## LaLu₂Co₂B₂O₃ (I4/mmm), keeping the LaY₂Co₂B₂O₃ lattice
PBEsol+DMFT results
calculated band gap: 0.0 eV

## Ru₄IrCo intermetallic (P3m1), [112̄0] axis strained uniaxially by -1.6%
PET-OMat-S (machine-learned potential) results
strain energy per atom: 4.730 meV atom⁻¹
uniaxial normal stress (compression negative): -7.266 GPa

## C₄H₅BrClN₃ (P1̄), +1.5% isotropic strain within the (001) plane
rVV10 results
cell volume per atom: 12 Å^3/atom
measured: unstrained C4H5BrClN3 (P-1): volume 11.97 Å³/atom (158 K, diffraction)

## CaAu₂Al intermetallic (P6₃/mmc)
PET-OMAD-S (machine-learned potential) results
formation energy from the elements: -0.7 eV per atom

## chromium vanadium niobium nitride (Cr₂VNb₂N₅) (P1)
PBEsol results
remark: doubtful
cell length a: 5.149 Å
lattice parameter b: 5.984 Å
lattice parameter c: 6.668 Å
mass per unit volume: 7.298 g/cm³
mean nearest-neighbour (NN) spacing: 2.016 Å

## SrGa2PtO6 (R-3)
PBEsol results
hole conductivity effective mass (directional harmonic mean): 2.237 m0
VRH shear modulus G: 53.82 GPa
Young's modulus (Voigt–Reuss–Hill average): 139.2 GPa
elastic constant C11: 260.1 GPa
elastic constant C12: 88.95 GPa

## cobalt boride (Co₂B) (I4/mcm)
PBEsol+SOC results
magnetic moment per atom: 0.6 μ_B/atom
measured: saturation moment per atom 0.507 μB (printed per 3d atom)

## magnesium mercury lead selenide (MgHg₂Pb₂Se₅) (I4̄m2)
HSE06 results
calculated minimum direct energy gap: 1.402 eV

## Sb₃S₃O (P6₃/m)
r2SCAN results
cell volume per atom: 24 Å^3/atom

## WC-type RuB
mTASK results
density of states N(E) averaged over approximately EF ± 0.2 eV: 0.238 states/eV per atom
mean Fermi speed: 7.661 10⁵ m/s

## Mg₄Pt₂PdIn intermetallic (R3̄m)
PET-OMat-S (machine-learned potential) results
formation energy from the elements: -0.6 eV per atom

## Ag2F3 (R-3c), started as R-3
r2SCAN results
mass per unit volume: 6.310 g/cm³
mean nearest-neighbour (NN) spacing: 2.217 Å
cell length a: 6.021 Å
minimum distance from Ag to any other atom: 2.188 Å